Computed values

1. Mg2V2O7 (space group C2/m, monoclinic): LAK calculated smallest direct gap 3.156 eV
2. RuNiAgAl2 (space group I4mm, tetragonal), (001) in-plane biaxial strain of +0.75%: r2SCAN+rVV10 energy relative to the unstrained cell 1.203 meV/atom, mean in-plane stress, positive in tension 1.902 GPa
3. CsHSe3 (space group P21): HSE06 transverse speed of sound in a polycrystal 1.013 km/s, elastic Debye temperature 103.3 K
4. open-framework Si (Si24), (010) in-plane biaxial strain of -1%: SCAN+rVV10 volume 21.1 Å³/atom [observed: unstrained Si (Fd-3m): volume = 20.02 Å³/atom (300 K, diffraction)]
5. Mg6Ti2NbPb3 (space group C2/m, monoclinic): HSE06 calculated band gap 0.00 eV
6. ordered Hf1.5Ti2.5In (space group C2, monoclinic): r2SCAN mean distance from Ti to its 12 nearest neighbours 3.017 Å, mean distance from Hf to its 12 nearest neighbours 3.033 Å
7. LuCuSe2 (space group Pnma, orthorhombic): r2SCAN lowest optical phonon at the zone centre (negative if imaginary) 34.16 cm⁻¹, mean lattice thermal conductivity at 300 K 1.220 W/(m K), mean lattice thermal conductivity at 300 K with a single isotope of each element 1.222 W/(m K)
8. Nb2Pt (space group I4/mcm), at 6 GPa: HSE06 (remark: without LO-TO splitting) highest zone-center phonon 287 cm-1
9. SrFe2PAs (space group I4mm, tetragonal): HSE06 calculated band gap 0.00 eV
10. Cu2MnSiSe2Te2 (space group Fmm2): HSE06 calculated band gap 1.34 eV
11. BaCu2Sb2 (space group P4/nmm, tetragonal): HISS density of states within about 0.2 eV of the Fermi level 0.279 states/eV per atom
12. La3CuN (space group P4/mmm, tetragonal): LDA formation energy -0.69 eV/atom
13. Sr2CuZnN (space group P4/mmm, tetragonal): PBEsol lowest optical phonon at the zone centre (negative if imaginary) 57.23 cm⁻¹
14. ZrPtPd2 (space group P4/mmm, tetragonal): r2SCAN density of states within about 0.2 eV of the Fermi level 0.268 states/eV per atom, mean Fermi velocity 3.069 10⁵ m/s, Drude plasma energy (mean over directions) 2.612 eV, Drude plasma energy (in the basal plane) 2.656 eV, Drude plasma energy (along c) 2.521 eV, resistivity times mean free path, ρλ (mean over directions) 43.50 10⁻¹⁶ Ω m²
15. ordered Ga0.625Al0.375Sb (space group P3m1, trigonal): LDA (remark: doubtful: the gap is so narrow that the bands may be inverted) electron effective mass 0.06 m_e
16. C-type Lu2Si2O7, pressure: 8 GPa: r2SCAN-L volume 12.0 Å³/atom [observed: Lu2Si2O7 (C2/m) at ambient pressure: volume = 12.51 Å³/atom (293 K, diffraction)]
17. SrGaH5 (space group F-43m, cubic): r2SCAN calculated band gap 3.29 eV
18. Lu3C (space group Immm, orthorhombic), in the unit cell of Y3C: PBEsol density of states within about 0.2 eV of the Fermi level 1.229 states/eV per atom, mean Fermi velocity 2.039 10⁵ m/s
19. Cu2CoBr4 (space group I-42m, tetragonal): PBEsol+U+SOC largest spin moment on one atom 2.672 μB, largest orbital moment on one atom, in size 0.203 μB
20. α-quartz SiO2 (space group P3221), at 4.5 GPa: PBEsol shear modulus (Hill average) 41.38 GPa, Young's modulus (Hill average) 99.57 GPa, elastic constant C11 91.13 GPa, elastic constant C12 31.32 GPa, elastic constant C13 31.31 GPa [observed: SiO2 (quartz, P3121) at ambient pressure: shear modulus = 45 GPa, Young's modulus = 76 GPa (single crystal, whisker, along whisker axis), C13 = 11.91 GPa (single crystal, constant electric field); SiO2 (quartz, trigonal, P3121) at ambient pressure: C12 = 7.04 GPa (single crystal, 298 K); SiO2 (α-quartz, P3121) at ambient pressure: C11 = 86.74 GPa (298 K, constant electric field)]
21. LuAgSeTe (space group R-3m, rhombohedral): PBE0+SOC calculated band gap 2.36 eV
22. AlN (space group F-43m, cubic), uniaxial strain ε = -1% along [111]: r2SCAN volume 10.3 Å³/atom [observed: unstrained AlN (P63mc): volume = 10.43 Å³/atom (diffraction)]
23. Mg2Si2P3Bi (space group C2, monoclinic): PBEsol volume 23.0 Å³/atom
24. ordered CsRb0.5Na1.5As (space group R-3m, rhombohedral): HSE06 highest zone-centre vibration of the computed cell 264.2 cm⁻¹
25. Ba2PtSe (space group R-3m, rhombohedral): r2SCAN electron effective mass 0.35 m_e
26. BaNi3 (space group R-3m), +1% uniaxial strain along [0001]: r2SCAN density of states within about 0.2 eV of the Fermi level 0.822 states/eV per atom, mean Fermi velocity 3.152 10⁵ m/s, energy relative to the unstrained cell 0.754 meV/atom, uniaxial stress, positive in tension 1.243 GPa
27. Rb3BrI2 (space group P-3m1, trigonal): HSE12 calculated band gap 5.08 eV
28. SnZn3SSe3 (space group P3m1): vdW-DF2 electron effective mass 0.75 m_e
29. Pb2Sn2S3Se (space group R-3m): r2SCAN lowest optical phonon at the zone centre (negative if imaginary) -48.37 cm⁻¹
30. CsNa2BiBr6 (space group R3), +2.4% biaxial strain in the (0001) plane: r2SCAN static dielectric constant 8.7
31. ZrSn2S3Se3 (space group P3m1, trigonal), in the unit cell of ZrPt2S3Se3: rVV10 lowest optical phonon at the zone centre (negative if imaginary) 39.56 cm⁻¹
32. Au8MnCu3 (space group C2/m, monoclinic): HSE06 formation energy -0.12 eV/atom